## tetragonal Be12Ni [I4/mmm]
PET-OMat-S (machine-learned potential) results
mean atomic volume: 8.2 Å^3/atom

## vacancy-ordered double perovskite Cs2SnI6, +2% [001] uniaxial strain, lateral dimensions fixed
PBEsol results
remark: without LO-TO splitting
highest phonon wavenumber at q = 0 (without LO–TO splitting): 157 1/cm

## Bi3AlO6 [R3]
PBE results
remark: doubtful
mh* (harmonic average over directions): 1.784 m_e

## rutile NbO2
PBEsol results
electronic DOS in a window of about ±0.2 eV centered on the Fermi energy: 0.497 states/eV per atom
structural energy difference relative to the C2/m form: -14.53 meV/atom

## trigonal Cd5HgS5Se [P31m]
PET-OMat-S (machine-learned potential) results
elastic stiffness c44: 14.44 GPa
VRH Poisson's ratio: 0.354
polycrystalline P-wave velocity: 3.753 km/s
transverse acoustic velocity vT in polycrystalline form: 1.786 km/s
Debye temperature from elastic constants: 199.6 K

## rhombohedral Sb2Se2Te [R-3m], under biaxial strain of +1% in the (0001) plane
PBE+D3(BJ) results
lowest optical phonon frequency at Γ (imaginary shown as negative): 58.06 1/cm

## monoclinic HfSnSi2O8 [Pm]
PBEsol results
mh* (harmonic average over directions): 1.675 m_e

## monoclinic Li4VO4F [Cc]
PBE+U results
calculated gap between occupied and unoccupied bands at the sampled k-points (may overestimate the band gap, reported as 0 below 0.1 eV): 4.05 eV

## LaPt4In [F-43m], -0.5% biaxial strain in the (001) plane
PBEsol results
density: 15.49 g/cm3
average nearest-neighbor distance: 2.831 angstrom
shortest bond length from Pt to its first coordination sphere: 2.670 angstrom
largest Pt–ligand distance in the first coordination shell: 2.714 angstrom
out-of-plane strain ε⊥ for the (001) orientation: 0.602 %

## monoclinic HFeO2 [Cm]
PBEsol results
maximum local spin moment: 3.684 μB
measured: HFeO2 (α (goethite), Pnma): ordered moment = 4 μB (for Fe)

## Hf3V2CN4 [R-3m]
PET-OMat-S (machine-learned potential) results
elastic stiffness c44: 143.3 GPa
VRH Poisson's ratio: 0.261
polycrystalline P-wave velocity: 6.206 km/s
transverse acoustic velocity vT in polycrystalline form: 3.531 km/s
Debye temperature from elastic constants: 530.7 K

## calcite-type ScBO3 [R-3c], +3.6% biaxial strain in the (0001) plane
MACE-MPA-0 (machine-learned potential) results
mean atomic volume: 10.7 Å^3/atom
measured: unstrained ScBO3 (R-3c): volume = 9.93 Å³/atom (diffraction)

## WSe2, two-dimensional structure
PBE results
E_vac − E_VBM: 5.09 eV

## Cu2InGaO4 [P-3m1], +2% biaxial strain in the (10-10) plane
PBE results
energy relative to the unstrained structure: 8.187 meV/atom
⟨σ∥⟩ (tension positive): 5.143 GPa

## orthorhombic B3N2P [Amm2]
r2SCAN+D3(BJ) results
remark: doubtful
mh* (harmonic average over directions): 0.468 m_e

## MgCdZnO3 [P3m1]
MACE-MPA-0 (machine-learned potential) results
remark: without LO-TO splitting
highest phonon wavenumber at q = 0 (without LO–TO splitting): 568 1/cm

## half-Heusler TiCoAs, [001]–[110] shear strain: +1.5%
PBEsol results
lowest optical phonon frequency at Γ (imaginary shown as negative): 255.1 1/cm

## trigonal Ti3MoS7Se [P3m1]
LDA (VWN) results
electronic DOS in a window of about ±0.4 eV centered on the Fermi energy: 0.368 states/eV per atom

## PdNi6AgIn4 [Pmm2], +2.25% biaxial strain in the (001) plane, other dimensions held
PBE results
electronic DOS in a window of about ±0.4 eV centered on the Fermi energy: 0.790 states/eV per atom
energy relative to the unstrained structure: 11.97 meV/atom
⟨σ∥⟩ (tension positive): 4.656 GPa

## hexagonal Ni2AsBr [P-6m2], P = 10 GPa
PBEsol results
electronic DOS in a window of about ±0.2 eV centered on the Fermi energy: 0.540 states/eV per atom
average Fermi velocity: 4.256 10⁵ m/s

## monoclinic Fe9CoPtPd [Pm]
PET-OMat-S (machine-learned potential) results
shear modulus (VRH average): 56.81 GPa
Hill-averaged Young's modulus: 152.7 GPa
VRH Poisson's ratio: 0.344
polycrystalline P-wave velocity: 5.016 km/s
transverse acoustic velocity vT in polycrystalline form: 2.445 km/s
Debye temperature from elastic constants: 351.7 K

## tetragonal Al4P2AsSb [P-42m], -2.4% uniaxial strain parallel to [110]
GFN1-xTB (tight binding) results
lowest optical phonon frequency at Γ (imaginary shown as negative): 44.65 1/cm

## Sc2MnS4 [Fd-3m], +1.6% uniaxial strain along [001]
AM05+U results
net magnetization: 0.71 μ_B/atom

## monoclinic Sb2S3 [C2/m], -1.5% uniaxial strain parallel to [100]
PBE+D3(BJ) results
largest S–ligand distance in the first coordination shell: 2.669 angstrom
average transverse strain: 0.523 %

## BaCd2P2 [P-3m1], at 6 GPa
PBEsol results
mh* (harmonic average over directions): 0.191 m_e

## Ni8GeSi7 [Pm], +1.5% biaxial strain in the (100) plane
r2SCAN results
mean atomic volume: 12.2 Å^3/atom

## tetragonal NaSb [P4/mmm], keeping the NaBi lattice
PBEsol results
remark: without LO-TO splitting
highest phonon wavenumber at q = 0 (without LO–TO splitting): 161 1/cm

## Nb3S5Te, two-dimensional structure
PBE results
remark: doubtful
work function Φ: 5.52 eV

## Pt2Co2SiGe3 [Pm]
r2SCAN results
calculated bandgap energy: 0.00 eV

## rock-salt AlN
GW (G₀W₀@PBE) results
calculated bandgap energy: 6.24 eV
measured: AlN (P63mc): band gap = 6.28 eV

## CuAu-type NiPt
MACE-MPA-0 (machine-learned potential) results
formation energy per atom: -0.09 eV per atom
measured: Pt0.5Ni0.5 (alloy, Fm-3m): formation enthalpy = -9.264 kJ/mol, or -0.09601 eV/atom (298 K, solid solution, from solid Pt and Ni)

## cubic RhGe [F-43m]
PBEsol results
remark: doubtful: it includes the strain energy of another functional's geometry
formation energy per atom: 0.07 eV per atom
measured: RhGe (Pnma): formation enthalpy = -113.8 kJ/mol (direct synthesis calorimetry)